cubic BaTiO3 in Pm-3m / PBE / bulk modulus K: 163 GPa [expt.: bulk modulus = 200 GPa (cubic perovskite)]
NbSe3 in P21/m / OFR2 / bulk modulus K: 38 GPa
Mn2Al3Si3O11(OH)3 in P21/m / r2SCAN+D4 / bulk modulus K: 148 GPa
scheelite-type PbMoO4 / BLYP / bulk modulus K: 60 GPa [expt.: bulk modulus = 72 GPa]
2H-SnS2 / revPBE+D3, Reuss's bound, as under hydrostatic pressure / bulk modulus K: 36 GPa [expt.: bulk modulus = 27.9 GPa]
NdPO4 in P21/c / optB88-vdW / bulk modulus K: 123 GPa [expt.: bulk modulus = 127 GPa (polycrystal)]
alpha-BiFeO3 / optB88-vdW / bulk modulus K: 111 GPa [expt.: bulk modulus = 100 GPa (powder, synchrotron XRD in a diamond anvil cell at room temperature)]
Cr2GaC in P63/mmc / r2SCAN, Reuss's bound at 300 K / bulk modulus K: 136 GPa [expt.: bulk modulus = 188 GPa (MAX phase)]
infinite-layer LaNiO2 / HSE06+D3 / bulk modulus K: 169 GPa
cubic perovskite KMnF3 in Pm-3m / revPBE+D3 / bulk modulus K: 56 GPa [expt.: bulk modulus = 64 GPa (cubic perovskite, 298 K, Murnaghan equation of state fit, X-ray diffraction under pressure)]
C15 CaAl2 in Fd-3m / revTPSS / bulk modulus K: 60 GPa [expt.: bulk modulus = 47 GPa]
CaCu5-type LaNi5 / optB88-vdW / bulk modulus K: 140 GPa [expt.: bulk modulus = 126.8 GPa (single crystal)]
BaMgF4 in Cmc21 / HSEsol / bulk modulus K: 64 GPa [expt.: bulk modulus = 60.65 GPa (orthorhombic, 293 K, adiabatic, Hill average of measured single-crystal constants, ultrasonic pulse)]
chalcopyrite CdGeAs2 in I-42d / PBE0 / bulk modulus K: 63 GPa [expt.: bulk modulus = 69.7 GPa]
hexagonal ReB2 / MS2 / bulk modulus K: 361 GPa [expt.: bulk modulus = 383 GPa (hexagonal ReB2 type, 295 K, resonant ultrasound spectroscopy)]
scheelite-type BaMoO4 in I41/a / HSE06+D3 / bulk modulus K: 66 GPa [expt.: bulk modulus = 56 GPa (scheelite, high-pressure synchrotron powder X-ray diffraction)]
chalcopyrite ZnSnP2 in I-42d / rev-vdW-DF2 / bulk modulus K: 67 GPa [expt.: bulk modulus = 69.4 GPa (chalcopyrite, 298 K)]
rhombohedral As / HSEsol (remark: it relaxed far from the starting structure) / bulk modulus K: 21 GPa [expt.: bulk modulus = 63.1 GPa (298 K)]
Cu, on the r2SCAN structure / RPA / bulk modulus K: 154 GPa [expt.: bulk modulus = 137 GPa]
triclinic CuWO4 / PBE, Reuss's bound, as under hydrostatic pressure / bulk modulus K: 36 GPa [expt.: bulk modulus = 139 GPa]
Ca3Ga3TaSi2O14 in P321 / rev-vdW-DF2 / bulk modulus K: 107 GPa
YbAgGe in P-62m / rVV10 / bulk modulus K: 67 GPa
LiSrAlF6 in P-31c / LDA / bulk modulus K: 73 GPa
tetragonal TlInSe2 in I4/mcm / revPBE+D3 / bulk modulus K: 30 GPa
Lu2O3 in Ia-3 / vdW-DF3-opt2 / bulk modulus K: 157 GPa [expt.: bulk modulus = 161 GPa (powder, sonic resonance)]
AlB2-type ZrB2 / rev-vdW-DF2 / bulk modulus K: 243 GPa [expt.: bulk modulus = 218 GPa]
2H-MoSe2 / LAK, Reuss's bound, as under hydrostatic pressure / bulk modulus K: 27 GPa [expt.: bulk modulus = 45.7 GPa]
AlSb / vdW-DF2 / bulk modulus K: 41 GPa [expt.: bulk modulus = 57.3 GPa (4-coordinated)]
rutile TiO2 in P42/mnm / HSEsol / bulk modulus K: 256 GPa [expt.: bulk modulus = 217.1 GPa (rutile, isotropic polycrystalline average)]
galenobismutite (PbBi2S4) / PBE, Reuss's bound, as under hydrostatic pressure (remark: it relaxed far from the starting structure) / bulk modulus K: 29 GPa [expt.: bulk modulus = 43.9 GPa (galenobismutite, single crystal, single-crystal X-ray diffraction)]
YCrO4 in I41/amd / r2SCAN0 / bulk modulus K: 144 GPa [expt.: bulk modulus = 136 GPa (zircon, powder, 300 K, high-pressure XRD)]
MgAl2O4 spinel in Fd-3m / r2SCANh / bulk modulus K: 206 GPa [expt.: bulk modulus = 197.9 GPa (spinel, 298 K, adiabatic)]